Computed values

Sr2CuO2Cl2 (space group I4/mmm), element: O, hole: whole | r2SCAN, with a whole hole | first-inflection energy of the oxygen K absorption edge with a full 1s core hole 528.6 eV | position of the first O K-edge XANES peak (full core hole) 529.2 eV | absorption cross-section at the first O K-edge peak with a full core hole 0.304 Mb | energy of the strongest O K-edge peak (full core hole) 533.9 eV
Ba4SnS4F4 (space group I-42m) | DFT (r2SCAN) | net spin moment 0.00 μB per atom
BaMg2NiH8 (space group P-3m1) | DFT-PBEsol | V/N 9.9 Å3/atom
RbScS$_2$ (rubidium scandium sulfide) (space group R-3m) | hybrid DFT (HSE06) | computed bandgap 2.77 eV
Th$_2$ZnSi$_3$ (thorium zinc silicide) (space group Imm2) | DFT (r2SCAN) | net spin moment 0.00 μB per atom
PbICl (space group Pnma) | hybrid DFT (HSE06) | computed bandgap 3.54 eV
Ca$_2$Rh$_2$H$_5$ (calcium rhodium hydride) (space group P4/mmm) | anisotropic Eliashberg theory in r2SCAN | superconducting transition temperature from anisotropic Eliashberg theory with the r2SCAN functional 0.0 K
K2S3 (space group Cmc21) | r2SCAN+rVV10 | lowest optical phonon frequency at Γ 64 cm^-1 | highest Γ-point phonon frequency including LO–TO splitting 468 cm^-1
LiNbB$_4$ (lithium niobium boride) (space group Immm) | DFT-PBE | net spin moment 0.00 μB per atom
TlBiS$_2$ (thallium bismuth sulfide) (space group R3m) | r2SCAN+rVV10 | m$_e$* 0.21 m₀
LiCa2Pt (space group Fm-3m) | DFT (r2SCAN) | energy width of the hyperbolic regime 0.00 eV | chroma 38 | lightness in CIE L*a*b* colour space 84 | a* -9 | CIE b* 37 | smallest principal plasma frequency ħω_p 4.06 eV
AuSiSb (space group Cc) | r2SCAN+D4 | net spin moment 0.00 μB per atom
Bi$_2$SiO$_5$ (space group Cmc2$_1$) | DFT (r2SCAN) | electron effective mass for density of states calculations 0.68 m₀ | smallest principal value of the conduction-band effective mass tensor 0.37 m₀ | electron effective mass in the heaviest direction 3.33 m₀ | energy of the next band above the CBM at the same k-point, relative to the CBM 1.08 eV | hole DOS mass 2.12 m₀ | hole effective mass in the lightest direction 0.74 m₀
KLiZnS$_2$ (potassium lithium zinc sulfide) (space group P3m1) | evGW0 | computed bandgap 3.94 eV
LaAs (space group Pm-3m) | r2SCAN+rVV10 | V/N 25.9 Å3/atom; vs measured: LaAs (Fm-3m): volume = 28.72 Å³/atom (diffraction)
ZrP2 (space group Pnma) | r2SCAN, from the optical spectrum | plasma frequency of the Drude term 2.25 eV
YAlO$_3$ perovskite, temperature: 300, grain: 20 | Boltzmann equation in r2SCAN | BTE-calculated mean phonon thermal conductivity κ$_{ph}$ at 300 K using the r²SCAN functional 11.38 W/m·K | lowest principal lattice thermal conductivity at 300 K from the phonon Boltzmann equation with r2SCAN force constants 9.99 W/m·K | κ$_L$,max/κ$_L$,min at 300 K (r2SCAN, BTE) 1.24 | average frequency-normalised phonon linewidth at 300 K (Boltzmann transport, r2SCAN) 1.5 % | fractional contribution of intermode tunnelling to κ$_{ph}$ at T = 300 K from the phonon Boltzmann equation in r2SCAN 5 % | lattice thermal conductivity κ$_L$ at 300 K with 20 nm grains (r2SCAN) 4.1 W/m·K; vs measured: thermal conductivity = 11 W/(m K) (orthorhombic, single crystal, 300 K, undoped)
HfW$_3$O$_8$ (hafnium tungsten oxide) (space group P3m1) | hybrid DFT (HSE06) | computed bandgap 1.95 eV
AgScS$_2$ (silver scandium sulfide) (space group R3m) | r2SCAN+rVV10 (remark: without LO-TO splitting) | highest Γ-point phonon frequency 374 cm^-1
orthorhombic CaTiO$_3$ (space group Pnma) | DFT (r2SCAN) | computed direct band gap 2.83 eV; vs measured: smallest direct gap = 3.5 eV (orthorhombic perovskite, Gamma-Gamma, approximate)
MoS$_2$ (molybdenum sulfide) (space group C2/m) | vdW-DF-cx | V/N 17.4 Å3/atom; vs measured: MoS2 (R3m): volume = 17.61 Å³/atom (diffraction)
BaRh2Al9 (space group P6/mmm) | DFT (r2SCAN) | electrical resistivity of a square nanowire 8 nm wide at 300 K (r2SCAN) 30.3 uOhm cm
NiSi$_2$P$_3$ (space group Cc) | PBEsol, quasi-harmonic to first order | PBEsol coefficient of linear thermal expansion (CLTE) at 300 K, averaged over the three axes 3.0 ×10⁻⁶ K⁻¹ | average α$_L$ (PBEsol, 300–1000 K) 4.3 ×10⁻⁶ K⁻¹ | average Grüneisen parameter at 300 K (PBEsol) 0.49 | isochoric thermal pressure coefficient at 300 K calculated with the PBEsol functional 0.99 MPa/K
CaPt intermetallic (space group Pm-3m) | DFT (r2SCAN) | V/N 20.8 Å3/atom
TaVH$_2$ (tantalum vanadium hydride) (space group P2/m) | DFT (r2SCAN) | ρ 10.67 g/cm³ | energy above the convex hull of competing phases 53 meV per atom | cohesive energy 4.53 eV/atom | electronic density of states at the Fermi level N(E$_F$) 0.28 per eV per atom
Hg$_2$SO$_4$ (space group Cmme) | r2SCAN+rVV10 | ρ 7.20 g/cm³ | cohesive energy 3.35 eV/atom
BiAlTeO6 (space group P-31c), temperature: 300, carriers: holes, doping: 19 | r2SCAN's bands with HSE06's correction to the gap (with spin-orbit coupling) | computed band gap in the presence of spin-orbit coupling 3.40 eV
Sr$_2$MgMoN$_4$ (strontium magnesium molybdenum nitride) (space group P3$_1$21) | DFT-PBEsol | ρ 4.45 g/cm³
Ba$_3$SnN (barium tin nitride) (space group P6$_3$/mmc) | DFT (r2SCAN) | transport spin polarization (negative if minority spins dominate) -59 % | lowest Drude plasma frequency in any crystal direction 1.76 eV | maximum plasma frequency over all directions 2.20 eV | ρλ product 36.5 10⁻¹⁶ Ω m² | resistivity × electron MFP, best axis 32.3 10⁻¹⁶ Ω m² | product of bulk resistivity and mean free path along the least favourable axis 49.1 10⁻¹⁶ Ω m²
ZnAs$_2$N$_4$ (space group Fd-3m), temperature: 300, bands: hse06, carriers: electrons, doping: 19 | AMSET (r2SCAN's bands fitted to HSE06's, with spin-orbit coupling) | fraction of electron scattering due to polar phonons in the pure crystal at 300 K 88 % | polar optical phonon scattering rate of electrons in the pure crystal at 300 K 6.6 per ps | AMSET n-type conductivity at 300 K for n = 10¹⁹ cm⁻³ 634 S/cm | AMSET thermopower at n = 10¹⁹ cm⁻³ and T = 300 K -102 μV/K
In(H$_2$PO$_2$)$_3$ (space group R-3) | DD-RSH-CAM with spin-orbit coupling | computed E$_g$^dir − E$_g$ (DD-RSH-CAM) 0.23 eV
Hg$_2$Sn$_3$S$_8$ (mercury tin sulfide) (space group R-3m) | r2SCAN+rVV10 | net spin moment 0.00 μB per atom